DFT results

Formula  Space group  Case  Theory  Computed energy gap [eV]  experiment
In2Ga2AlAs5  R3m, rhombohedral  -  GW (G0W0 from HSE06)  1.1  -
PtS  P42/mmc  -  hybrid DFT (HSE06)  1.7  band gap 0.64 eV (tetragonal, B17, polycrystal, thermal gap, p-type)
ScClI2  C2/m, monoclinic  -  HSE06+D3  3.3  -
GaAl2N3  Immm  -1.6% uniaxial strain along [010]  MN12-SX  4.6  GaAl2N3 (alloy, P63mc): band gap 4.87 eV (film, optical transmittance and reflectance)